{"formula": "K2Te", "sg": "Fm-3m", "case": "+2% biaxial strain in the (001) plane", "xc": "PBE+D3", "electron effective mass [m₀]": 0.30}
{"formula": "B2 AgSc", "sg": "Pm-3m, No. 221", "case": "at p = 7.5 GPa", "xc": "r²SCAN", "electron-phonon coupling strength λ": 0.365, "conduction-electron mean free path at room temperature [nm]": 5.699}
{"formula": "AlRh", "sg": "P6_3/mmc, No. 194", "xc": "DFT-LDA", "density of states N(E) averaged over approximately E_F ± 0.2 eV [states/eV per atom]": 0.644}
{"formula": "CsCl-type AlRu", "case": "biaxially strained by -1.5% in the (111) plane", "xc": "GGA-PBEsol", "density of states N(E) averaged over approximately E_F ± 0.2 eV [states/eV per atom]": 0.756, "average v_F [10⁵ m/s]": 5.782, "isotropically averaged Drude plasma energy [eV]": 8.055, "free-carrier plasma energy in the ab plane [eV]": 8.111, "intraband plasma energy for polarisation parallel to the c axis [eV]": 7.942, "product of resistivity and electron mean free path, averaged over directions [10⁻¹⁶ Ω m²]": 5.411}
{"formula": "CdS", "sg": "P63mc", "xc": "PBE+D3", "electron effective mass [m₀]": 0.12, "measured": "CdS (phase not stated): electron mass = 0.2 m_e (isotropic)"}
{"formula": "InBN2", "sg": "P-4m2", "case": "+0.5% biaxial strain in the (110) plane", "xc": "GGA-PBEsol", "average volume per atom [Å³/atom]": 9.9}
{"formula": "NbGa3", "sg": "I4/mmm", "case": "+0.75% biaxial strain in the (001) plane", "xc": "DFT-LDA", "average volume per atom [Å³/atom]": 15.3, "measured": "unstrained NbGa3 (I4/mmm): volume = 15.65 Å³/atom (293 K, diffraction)"}
{"formula": "AlAs2B", "sg": "P-4m2, No. 115", "xc": "optB88-vdW", "theoretical minimum vertical band gap [eV]": 0.845}
{"formula": "Ta2W3", "sg": "R-3m, No. 166", "xc": "r²SCAN", "density of states N(E) averaged over approximately E_F ± 0.2 eV [states/eV per atom]": 0.393, "isotropically averaged Drude plasma energy [eV]": 5.874, "free-carrier plasma energy in the ab plane [eV]": 6.098, "intraband plasma energy for polarisation parallel to the c axis [eV]": 5.399, "product of resistivity and electron mean free path, averaged over directions [10⁻¹⁶ Ω m²]": 11.38, "ρλ figure of merit for basal-plane transport [10⁻¹⁶ Ω m²]": 10.66}
{"formula": "γ-Mg2O4Si", "case": "biaxially strained by +1.6% in the (001) plane", "xc": "PET-MAD-S 1.6 (machine-learned potential)", "directionally averaged lattice thermal conductivity κ_L at room temperature [W/(m K)]": 21.72, "κ_ph(300 K) perpendicular to the c axis [W/(m K)]": 20.32, "κ_L along the c axis at room temperature [W/(m K)]": 24.50, "κ_l,avg (300 K, no isotope scattering) [W/(m K)]": 22.26, "measured": "unstrained Mg2O4Si (forsterite, Pnma): thermal conductivity = 5.13 W/(m K) (295 K), thermal conductivity = 3.3 W/(m K) (ceramic)"}
{"formula": "Pd", "sg": "Fm-3m", "case": "+2.25% biaxial strain in the (001) plane", "xc": "r²SCAN", "ρ(300 K) [uOhm cm]": 9.7, "measured": "unstrained Pd (fcc, Fm-3m): resistivity = 10.2 μΩ cm (298 K)"}
{"formula": "rocksalt BaTe", "case": "biaxially strained by -2% in the (110) plane", "xc": "GW (G₀W₀@PBE)", "theoretical minimum vertical band gap [eV]": 2.724}